Computed values

Calculations on monoclinic InAl2GaP2Sb2 (Pm) with r2SCAN meta-GGA yield a CBM effective mass of 0.16 m₀.
With DFT-LDA, we obtain for cubic Ca4Pt intermetallic (Pm-3m) (in the Ca4Ni lattice) a density of states within about 0.2 eV of the Fermi energy of 0.639 states/eV per atom.
Calculations on monoclinic Cs2BaMg2S4 (cesium barium magnesium sulfide) (C2/m) with DFT-LDA yield a hole effective mass mh* harmonically averaged over directions of 1.147 m₀.
With r2SCAN meta-GGA, we obtain for tetragonal Ti4RuPd intermetallic (P4/mmm) an enthalpy of formation of -0.5 eV per atom.
Calculations on cubic TiFeCoSi (titanium iron cobalt silicide) (F-43m) (+0.75% (001) biaxial strain) with r2SCAN meta-GGA yield a theoretical density of 6.867 g/cc, an average nearest-neighbor distance of 2.465 angstrom, a shortest center-to-vertex distance in the Ti coordination polyhedron of 2.465 angstrom, a maximum first-shell bond length around titanium of 2.465 angstrom and a lattice strain perpendicular to the (001) planes of -0.832 %.
With MACE-MPA-0 (machine-learned potential), we obtain for SrScInSnO6 (R3) a volume of 14 Å³ per atom.
With r2SCAN meta-GGA, we obtain for tetragonal Au4Ag2ZnCd intermetallic (I4/mmm) (ε = +3% along [110], all other strain components zero) a density of states within about 0.2 eV of the Fermi energy of 0.279 states/eV per atom, an elastic strain energy of 5.468 meV atom⁻¹ and a uniaxial normal stress (compression negative) of 3.250 GPa.
Calculations on 2H-VSe2 with r2SCAN+D3(BJ) yield a theoretical density of 5.669 g/cc, an average nearest-neighbor distance of 2.488 angstrom, a lattice constant a of 3.327 angstrom, a lattice constant c of 12.76 angstrom and an average distance from the Se site to its 3 nearest neighbors of 2.488 angstrom.
With r2SCAN meta-GGA, we obtain for InBiO3 (R-3) a lowest zone-centre optic mode frequency (negative when imaginary) of 99.47 cm⁻¹, a direction-averaged lattice contribution to the thermal conductivity at 300 K of 3.056 W/(m·K), a phonon thermal conductivity κph in the plane normal to c at 300 K of 3.314 W/(m·K), a c-axis κ_lat at 300 K of 2.542 W/(m·K) and an average lattice thermal conductivity of the isotopically pure crystal at 300 K of 3.057 W/(m·K).
Calculations on orthorhombic HfGa2 intermetallic (Cmcm) with HSE06 hybrid DFT (remark: without LO-TO splitting) yield a top zone-centre optical mode of 229 cm⁻¹.
Calculations on BiAsO4 (I41/a) with DFT (PBEsol) yield a theoretical density of 7.607 g/cc, an average nearest-neighbor distance of 1.839 angstrom, a lattice constant a of 5.107 angstrom, a lattice constant c of 11.65 angstrom and an average distance from the As site to its 4 nearest neighbors of 1.724 angstrom. In the lab, it shows a density of 7.64 g/cm³ (tetrarooseveltite, scheelite type, from X-ray cell) and a = 5.085, c = 11.69 Å (X-ray powder diffraction).
Calculations on cubic Li2O (lithium oxide) (Fm-3m) (+0.8% (110) biaxial strain) with r2SCAN-L yield a volume of 8 Å³ per atom. Measurements on unstrained Li2O (Fm-3m) find a volume of 8.19 Å³/atom (diffraction).